Simulation summary

## delafossite CuYO2 [R-3m, no. 166]
DFT-PBEsol results
theoretical band-gap energy: 2.61 eV
experiment: CuYO2 (phase not stated): optical gap 3.5 eV

## Rb2WBr6 [Fm-3m]
PET-OMat-S (machine-learned potential) results
arithmetic mean of the Voigt and Reuss shear moduli: 4.32 GPa
E_VRH: 11.17 GPa
elastic constant C11: 12.63 GPa
elastic constant C12: 7.13 GPa
elastic constant C44: 5.85 GPa
Poisson's ratio from the Hill-averaged bulk and shear moduli: 0.292

## ordered Zr0.25Ti0.75O2 [Cm, no. 8], (100) biaxial strain, ε = +2.4%
r2SCAN+D3(BJ)-ATM results
theoretical smallest valence-to-conduction band gap at the same k-point: 3.379 eV

## Ti2GeO6 [C222], on the lattice of Ti2SnO6
DFT-PBE results
theoretical smallest valence-to-conduction band gap at the same k-point: 3.187 eV

## W3MoSe2Te6 [Pm, no. 6], (001) biaxial strain, ε = -4.5%
SCAN results
average DOS within approximately ±0.4 eV of the Fermi level: 0.258 states/eV per atom

## cubic SrHfO3 [Pm-3m]
DFT-PBEsol results
remark: without LO-TO splitting
highest optical phonon frequency at Γ: 598 cm-1

## ordered Cs0.5K0.5Br [P-3m1, no. 164]
PET-OMat-S (machine-learned potential) results
V/N: 43.8 Å³/atom

## ordered ZnS0.875Se0.125 [P3m1, no. 156], external pressure of 5 GPa
HSE06@PBE results
theoretical smallest valence-to-conduction band gap at the same k-point: 2.997 eV

## MgSnN2 [P3m1, no. 156]
DFT-r2SCAN results
lowest optical-branch frequency at the BZ center (negative for an imaginary mode): 134.3 cm-1

## ordered PtSe1.75Te0.25 [Cm, no. 8]
rev-vdW-DF2 results
average DOS within approximately ±0.4 eV of the Fermi level: 0.315 states/eV per atom

## Ca2MgOsO6 [Fm-3m, no. 225]
DFT-PBE results
average DOS within approximately ±0.2 eV of the Fermi level: 0.339 states/eV per atom
spin polarization around the Fermi energy: 59.97 %
max. atomic spin moment ms: 0.811 μB

## Pb2CGe [Cm, no. 8]
PET-OMat-S (machine-learned potential) results
compression modulus: 40 GPa

## HfTa5C6 [C2/m, no. 12]
SevenNet-0 (machine-learned potential) results
compression modulus: 307 GPa

## In2Ga2P3As [Pmm2, no. 25], +2% axial strain in the [100] direction
DFT (LDA) results
V/N: 23.0 Å³/atom

## Hg7S4Se3 [R3m, no. 160]
DFT-PBEsol results
formation energy from the elements: -0.18 eV per atom

## PdNi3Si4 [Pm, no. 6], (100) biaxial strain, ε = +2%
DFT-PBE results
remark: doubtful
strain energy per atom: 6.099 meV per atom

## CSi2 [P-3m1, no. 164]
GFN1-xTB (tight binding) results
remark: doubtful: it relaxed to a cell whose proportions differ from the given one's by over 8%
elastic constant C44: 60.64 GPa

## AuCu3As2 [P-4m2, no. 115]
WC results
formation energy from the elements: 0.14 eV per atom

## La3Ti2N3O4 [I-4m2, no. 119], external pressure of 4 GPa
PBEsol0 results
theoretical smallest valence-to-conduction band gap at the same k-point: 2.863 eV

## Ca3TiCBi2 [P-6m2, no. 187]
DFT-r2SCAN results
formation energy from the elements: -0.33 eV per atom

## zinc-blende CdTe [F-43m], -4.5% uniaxial strain along [111]
r2SCAN+rVV10 results
remark: without LO-TO splitting
highest optical phonon frequency at Γ: 145 cm-1
experiment: unstrained CdTe (F-43m): highest zone-centre phonon 141 cm⁻¹ (Raman scattering)

## CoNi3GeSi3 [Pm, no. 6], +2% biaxial strain in (001), no Poisson relaxation
DFT-PBEsol results
⟨dNN⟩: 2.297 Å
minimum distance from Ge to its nearest neighbors: 2.340 Å
longest Ge–X distance (X = first-shell neighbor): 2.720 Å

## AuCuSn2 [Imm2], -1% uniaxial strain along [010]
DFT-PBEsol results
cell parameter a: 4.286 Å
lattice parameter b: 10.39 Å
unit-cell edge length c: 7.318 Å
calculated density: 10.15 g/cm^3
⟨dNN⟩: 2.626 Å
minimum distance from Cu to its nearest neighbors: 2.444 Å

## NaAgCr2F8 [Immm, no. 71]
r2SCAN+rVV10 results
remark: doubtful: it includes the strain energy of another functional's geometry
formation energy from the elements: -2.74 eV per atom

## ordered Zr0.5Ti0.5O2 [Cm, no. 8]
PET-MAD-S 1.6 (machine-learned potential) results
V/N: 13.4 Å³/atom

## HfPtSi4 [Amm2], at 4 GPa
PW91 results
V/N: 15.2 Å³/atom

## ZrGe2SiO8 [C2], +1.5% biaxial strain in the (001) plane
SevenNet-l3i5 (machine-learned potential) results
strain energy per atom: 0.645 meV per atom
average in-plane normal stress (+ tensile, − compressive): 0.358 GPa

## MoCr22C6 [Fm-3m, no. 225]
DFT-PBE results
magnetic moment: 0.00 μ_B/atom

## Sn4Ge4SeTe7 [Cm], -1.5% biaxial strain in the (100) plane
DFT-PBEsol results
V/N: 28.0 Å³/atom

## L21 TmAu2In
DFT-r2SCAN results
formation energy from the elements: -0.66 eV per atom

## TaReS2Se2 [R3m, no. 160]
PBE+D3(BJ) results
V/N: 18.7 Å³/atom

## CdZnAsI [R3m, no. 160], -3% biaxial strain in (0001), no Poisson relaxation
DFT-PBEsol results
lowest optical-branch frequency at the BZ center (negative for an imaginary mode): 33.74 cm-1